Crystal & Space group & System & Method & Remark & Result & experiment \\
\hline
Cr$_3$MnAl$_2$ & P4mm, no. 99 & - & r²SCAN & - & Curie Weiss temperature -3150 K & - \\
RbKAu$_4$As$_2$ & I$\bar{4}$, no. 82 & 197Au nuclear gamma resonance (NGR) spectrum & r2SCAN+rVV10 & - & quadrupole splitting (Au) -4.81 mm/s; field gradient Vzz (Au) -41.1 ×10²¹ V/m²; field gradient's asymmetry (Au) 0.81 & - \\
CoRh$_2$Pt & I$\bar{4}$m2, no. 119 & - & r2SCAN+SOC & - & orbital moments (spins along c, Pt) 0.041 μB & - \\
NaAg$_3$F$_6$ & Amm2, no. 38 & - & r2SCAN shifted to the HSE06 gap & - & refractive index at 589 nm 1.33 & - \\
TiCoZn2 & P21/m & - & r2SCAN+SOC & - & orbital moments (spins along [−0.44 0 1], Ti) -0.006 μB; orbital moments (spins along [−0.44 0 1], Co) 0.055 μB; orbital moments (spins along [1 0 0.71], Ti) -0.010 μB; orbital moments (spins along [1 0 0.71], Co) 0.059 μB & - \\
LaFe & R-3m & - & r2SCAN+rVV10 & - & bulk over shear modulus 2.44; transverse sound speed 1.25 km/s; mean sound speed 1.40 km/s; Debye temperature 143 K & - \\
NaOsAsO6 & C2 & 189Os Mössbauer spectrum & r²SCAN & - & quadrupole coupling (Os) -11.81 mm/s; field gradient Vzz (Os) -16.6 ×10²¹ V/m²; field gradient's asymmetry (Os) 0.19 & - \\
Mg$_4$Au$_2$Ga$_3$ & P$\bar{1}$, no. 2 & 197Au nuclear gamma resonance (NGR) spectrum & r²SCAN & - & quadrupole splitting (Au) 1.75 mm/s; field gradient Vzz (Au) 14.4 ×10²¹ V/m²; field gradient's asymmetry (Au) 0.97 & - \\
Ti$_2$CrNi$_9$ & P4/mmm, no. 123 & - & r2SCAN+SOC & - & orbital moments (spins along c, Cr) 0.002 μB; orbital moments (spins along a, Cr) 0.003 μB & - \\
Ca$_3$CrTa$_3$N$_8$ & R$\bar{3}$m, no. 166 & - & r2SCAN+SOC & - & orbital moments (spins along [0.50 1 −0.27], Cr) -0.021 μB; orbital moments (spins along [0.50 1 −0.27], Ta) -0.001 μB; orbital moments (spins along a, Cr) -0.019 μB & - \\
FeTa2S6 & Cm & - & r2SCAN+SOC & The undoped crystal's own electrons and holes change the coefficient by 10 μV/K or more up to 10¹⁸ per cm³ at 900 K, and the second set's often at heavier doping and lower temperature too. Those values hang on the gap, and on giving electrons and holes the same relaxation time. r2SCAN usually makes a gap too narrow. HSE06 gives these bands a gap of 1.79 eV & undoped Seebeck coefficient (600 K) 10 μV/K & - \\
half-Heusler TiRhSb & F-43m & holes & HSE06+SOC & - & Seebeck coefficient at 900 K (doping 1e+18 per cm³) 756 μV/K; Seebeck coefficient at 900 K (doping 1e+19 per cm³) 565 μV/K; Seebeck coefficient at 900 K (doping 1e+20 per cm³) 368 μV/K; Seebeck coefficient at 900 K (doping 1e+21 per cm³) 188 μV/K & - \\
SrBiS$_2$F & P4/nmm, no. 129 & - & HSE06+SOC & - & undoped Seebeck coefficient (300 K) -281 μV/K & - \\
LiLa(CN2)2 & P21/m & at 300 K & r²SCAN & - & frequency below which heat is carried (50%) 58 cm-1; frequency below which heat is carried (90%) 190 cm-1 & - \\
SrAgAs & P6$_3$/mmc, no. 194 & - & HSE06+SOC & - & undoped Seebeck coefficient with scattering by density of states (300 K) -501 μV/K; undoped Seebeck coefficient with scattering by density of states (600 K) -287 μV/K; undoped Seebeck coefficient with scattering by density of states (900 K) -202 μV/K & - \\
BiCr$_2$TiO$_8$ & Cmmm, no. 65 & - & r²SCAN & - & spin wave stiffness 139 meV Å²; exchange stiffness 2.1 pJ/m & - \\
YAu$_2$Ga & R$\bar{3}$m, no. 166 & 197Au nuclear gamma resonance (NGR) spectrum & r²SCAN & - & quadrupole splitting (Au) 1.33 mm/s; field gradient Vzz (Au) 12.5 ×10²¹ V/m²; field gradient's asymmetry (Au) 0.00 & - \\
CaBi$_2$IrO$_8$ & Cmmm, no. 65 & - & r²SCAN & - & field gradient Vzz (Ir) -14.9 ×10²¹ V/m²; field gradient's asymmetry (Ir) 0.05; quadrupole coupling size (Ir) 293 MHz; highest NQR line (Ir) 147 MHz & - \\
amorphous Sc0.7Sr0.3O1.35 on GaN & - & - & r2SCAN with hybrid band edges & a learned potential made the glass; this method failed a lab check: barrier for electrons & electron barrier 1.862 eV & - \\
TlBiP2S6 & P21 & - & r²SCAN & - & rms displacement at 298 K (Tl, a) 0.188 Å; rms displacement at 298 K (Tl, b) 0.195 Å; rms displacement at 298 K (Tl, c) 0.187 Å; rms displacement at 298 K (Bi, a) 0.144 Å; rms displacement at 298 K (Bi, b) 0.137 Å; rms displacement at 298 K (Bi, c) 0.153 Å & - \\
211 MAX phase V$_2$AlC & - & - & r2SCAN0 & - & energy of formation -0.63 eV per atom & formation enthalpy -188 kJ/mol, or -0.488 eV per atom (at 298 K, from a reaction's equilibrium temperature) \\
CaMgB$_{14}$ & Imma, no. 74 & B vacancy, Wyckoff site 8h, x = 0, y = 0.14, z = 0.38 & r2SCAN with HSE06 band edges & - & transition level below conduction band (0/-1) 0.42 eV & - \\
Zn$_2$In$_2$S$_5$ & R3m, no. 160 & - & r2SCAN+SOC & The undoped crystal's own electrons and holes change the coefficient by 10 μV/K or more up to 10¹⁹ per cm³ at 600 K and up to 10¹⁹ at 900 K, and the second set's often at heavier doping and lower temperature too. Those values, of which some even have their sign reversed, hang on the gap, and on giving electrons and holes the same relaxation time. r2SCAN usually makes a gap too narrow. HSE06 gives these bands a gap of 0.85 eV & undoped Seebeck coefficient (c, 900 K) -286 μV/K & - \\
Ba5Pt2Ag & I4/mcm & - & r²SCAN & - & field gradient Vzz (Pt) -12.5 ×10²¹ V/m²; field gradient's asymmetry (Pt) 0.42 & - \\